BiPO4 (Pnma) | r²SCAN | computed band gap 4.22 eV; vs experimental value: BiPO4 (P21/c): band gap 3.92 eV (powder, diffuse reflectance)
MoCrGa8 (Pm-3m) | r²SCAN | formation energy -0.14 eV/atom
Mg₉N₂Sb₂Si (P-3m1) | r2SCAN+rVV10 | volume 17.3 Å³/atom
BaMnTaO5 (C2/m) | r2SCAN+U | formation energy -2.95 eV/atom
GeNbO₆Sc (P4₂nm) | r²SCAN | density 5.15 g/cm³ | energy above competing phases 64 meV/atom | cohesive energy 6.27 eV/atom
C₃CrMn₄ (Cmcm) | r²SCAN | largest atomic moment 2.74 μB | magnetisation 1.59 T | size of the spin polarisation at Fermi level 28 % | lead of parallel spins over the best other order 5 meV per magnetic atom
CrGd₂MnO₆ (P2₁/c) | r2SCAN+U | net magnetic moment 0.70 μB/atom
Ge₃MoN₄ (Pmc2₁) | r2SCAN+rVV10 | volume 12.3 Å³/atom